Simulation summary

[PET-MAD-S 1.6 (machine-learned potential)] SnSi4C3Ge2 in P3m1, neutral C vacancy (site 2 of 3), vs. pure elements, 30 atoms/cell: energy of formation = 1.35 eV
[WC] wurtzite BP in P63mc, (10-10) facet, thickness t = 11.0 Å: calculated direct band gap = 1.567 eV; vs experiment: BP (F-43m): smallest direct gap 4.25 eV (film, photo- and electroreflectance)
[WC] MoS2, I substituting for S in a sheet, 7.14% I (remark: doubtful): vacuum work function = 4.60 eV
[GGA-PBE] AgIn in P3m1, (11-20) facet, thickness t = 4.9 Å: vacuum work function = 4.05 eV